Q: What does DFT-PBEsol give for tetragonal S1 Se1 Sr2 (space group P4/mmm, tetragonal) ((110) biaxial strain, ε = -0.75%)?
A: The average volume per atom is 27.8 Å^3/atom.

Q: What does DFT-r2SCAN give for Ga3NAs2 (space group Pmm2)?
A: The average volume per atom is 18.4 Å^3/atom.

Q: What does DFT-PBEsol give for rhombohedral Mg3 Mo1 O6 (space group R3, rhombohedral)?
A: The average volume per atom is 10.5 Å^3/atom.

Q: What does DFT (LDA) give for tetragonal As1 Ca4 O1 Sb1 (space group I4mm, tetragonal) ((100) biaxial strain, ε = +0.8%)?
A: The average volume per atom is 23.0 Å^3/atom.

Q: What does DFT-PBEsol give for cubic Ca1 Cl6 Zr1 (space group Fm-3m, cubic)?
A: The average volume per atom is 34.3 Å^3/atom.

Q: What does DFT-HSE06 give for tetragonal Au1 Cu5 (space group P4/mmm, tetragonal)?
A: The average volume per atom is 13.0 Å^3/atom.

Task: estimate the rVV10 result for hexagonal B2 Cl3 I3 (space group P-6, hexagonal).
Answer: average volume per atom 33.4 Å^3/atom

Q: What does optB88-vdW give for HfVSe2Te2 (space group P-6m2)?
A: The average volume per atom is 25.5 Å^3/atom.

Task: estimate the mBEEF result for tetragonal Co1 Cu1 Sn4 (space group P4/mmm, tetragonal).
Answer: average volume per atom 20.2 Å^3/atom

Task: estimate the DFT (LDA) result for BSi2As (space group I-42d) (at 4.5 GPa).
Answer: average volume per atom 15.3 Å^3/atom

Q: What does SevenNet-l3i5 (machine-learned potential) give for monoclinic Au2 Cs2 K1 P2 Rb1 (space group Pm, monoclinic) (at 2 GPa)?
A: The average volume per atom is 30.8 Å^3/atom.

Task: estimate the DFT-PBEsol result for Ba4Pt4ZnCd3 (space group Imm2).
Answer: average volume per atom 26.9 Å^3/atom

Task: estimate the r2SCAN+D3(BJ) result for orthorhombic H4 Na1 Sc1 (space group Cmcm, orthorhombic).
Answer: average volume per atom 11.2 Å^3/atom

Q: What does optPBE-vdW give for monoclinic C3 In2 (space group C2/m, monoclinic)?
A: The average volume per atom is 16.6 Å^3/atom.

Task: estimate the MS-PBEl result for AgNi2InSb (space group P3m1).
Answer: average volume per atom 16.9 Å^3/atom

Task: estimate the DFT-PBEsol result for rhombohedral La1 Li1 Te2 (space group R-3m, rhombohedral).
Answer: average volume per atom 30.3 Å^3/atom

Q: What does r2SCAN-L give for hexagonal Ti5 Zn1 (space group P-6m2, hexagonal)?
A: The average volume per atom is 16.9 Å^3/atom.

Task: estimate the PET-OMat-S (machine-learned potential) result for monoclinic Ge4 Mo1 Ta1 Ti6 (space group C2/m, monoclinic).
Answer: average volume per atom 16.0 Å^3/atom

Task: estimate the DFT-r2SCAN result for ZrAuGa (space group P-6m2).
Answer: average volume per atom 18.5 Å^3/atom

Task: estimate the GFN1-xTB (tight binding) result for rhombohedral Al1 Ga1 P2 (space group R3m, rhombohedral) ((0001) biaxial strain, ε = +1.5%).
Answer: average volume per atom 22.4 Å^3/atom

Task: estimate the r2SCAN+D3(BJ) result for rock-salt TiN (space group Fm-3m).
Answer: average volume per atom 9.4 Å^3/atom
When it is measured, the volume is 9.49 Å³/atom (diffraction).

Q: What does DFT-PBEsol give for orthorhombic Ga1 O1 (space group Immm, orthorhombic) (at 8 GPa)?
A: The average volume per atom is 12.5 Å^3/atom.

Task: estimate the DFT-r2SCAN result for KSrRhF6 (space group P312) (+1.5% biaxial strain in the (11-20) plane).
Answer: average volume per atom 16.8 Å^3/atom

Q: What does DFT-PBEsol give for Cd3ZnTe4 (space group Cm)?
A: The average volume per atom is 32.5 Å^3/atom.